Simulation summary

Cu9NiPt2 (0001) (No. 164), 12.5 Å film | r2SCAN | average DOS within approximately ±0.2 eV of the Fermi level 0.417 states/eV per atom
CoY2Si2 (010) (No. 12), 4.1 Å film | r2SCAN | WF 3.55 eV
Sn4Sr3Sb (No. 140), neutral antimony-on-tin antisite, 32-atom cell, from the pure elements | HSE06 (remark: doubtful: it includes the strain energy of another functional's geometry) | E_f -0.48 eV
MgCa2Se3 (100) (No. 71), 8.1 Å film | vdW-DF3-opt1 (remark: doubtful: it includes the strain energy of another functional's geometry) | surface energy γ 0.91 J/m^2
ZrTe2 (zirconium(IV) telluride) (No. 12), (110) facet, 10.7 Å film | TM (remark: doubtful: it includes the strain energy of another functional's geometry) | surface energy γ 0.80 J/m^2
Ni4InSn6 (I-42m), (001) surface, 14.1 Å film | SCAN+rVV10 | WF 4.64 eV
BiHfMg, (100)-oriented film, about 11 Å thick ({110} on the underlying tetragonal axes), with Cd for the outermost Mg | HSE06 | average DOS within approximately ±0.2 eV of the Fermi level 0.320 states/eV per atom
Al3AuSc2 (No. 166), palladium replacing gold, 1 in 8 | HSE06 | ΔE_sub -0.83 eV
Rh3CoAs4P4 (No. 1) | r2SCAN | cell volume per atom 15.8 Å³/atom
AlCuPt (11-20) (No. 164), 6.4 Å film | rev-vdW-DF2 (remark: doubtful) | average DOS within approximately ±0.2 eV of the Fermi level 0.438 states/eV per atom
Zn4PtY5 (101) (No. 123), 10.4 Å film | HSEsol | calculated band gap Eg 0.00 eV
CoTa4P (101) (No. 124), 7.7 Å film | PBEsol | average DOS within approximately ±0.2 eV of the Fermi level 0.961 states/eV per atom
La4Ag3Cu (P4/mmm), (110) surface, 5.2 Å film | HSE03 | calculated band gap Eg 0.00 eV
AuPtRhTi (No. 119), lithium replacing gold, 1 in 8 | rMS-RPBEl | average DOS within approximately ±0.4 eV of the Fermi level 0.559 states/eV per atom
Li2O (Pnma) | PET-OMAD-S (machine-learned potential) | cell volume per atom 7.6 Å³/atom [experimental value: Li2O (Fm-3m): volume = 8.23 Å³/atom (diffraction)]
α-germanium(II) selenide (No. 62), tellurium replacing germanium, 1 in 16 | r2SCAN (remark: doubtful: it includes the strain energy of another functional's geometry) | ΔE_sub 1.36 eV
GeSi13 (No. 1), neutral germanium-on-silicon antisite (site 7 of 7), 42-atom cell, Ge-rich | r2SCAN | E_f 0.03 eV
GaAl3Ge2O10 (No. 8) | MACE-MPA-0+D3(BJ) (machine-learned potential) | polycrystalline shear modulus in the Voigt-Reuss-Hill approximation 92.46 GPa | polycrystalline Young's modulus (Hill) 238.8 GPa | highest Γ-point phonon frequency of the simulation cell 875.9 cm⁻¹ | energy of mixing ΔE_mix (reference states: Ga2GeO5 and Al2GeO5, both in space group Cmcm) 5.215 meV/atom | Poisson's ratio (Hill) 0.291 | speed of sound (longitudinal, polycrystalline) 8.237 km s⁻¹
ZrBr2 (zirconium(II) bromide) (No. 148), (10-11) facet, 14.5 Å film | HSEsol+SOC (remark: doubtful: the cells may differ in a second way, such as a distortion that only some of them made, so their differences needn't come from the stated change) | calculated band gap Eg 0.72 eV
As4Se3O4 (Amm2) | r2SCAN | calculated band gap Eg 0.00 eV
In8Te3Se4S (No. 156) | r2SCAN+D3(BJ)-ATM | calculated widest gap in the density of states around EF 0.540 eV | calculated HOMO-LUMO energy gap ΔEHL 0.540 eV
Hf2Zr3N4 (P-3m1), neutral Zr vacancy (6-fold site), 36-atom cell, from the pure elements | SOGGA (remark: doubtful: it includes the strain energy of another functional's geometry) | E_f 3.13 eV
FePt2 (I4/mmm), (001) surface, 17.0 Å film | HSE06 | calculated band gap Eg 0.00 eV
Ga2Zn2Sc (100) (No. 139), 7.8 Å film | HSE06 | calculated band gap Eg 0.00 eV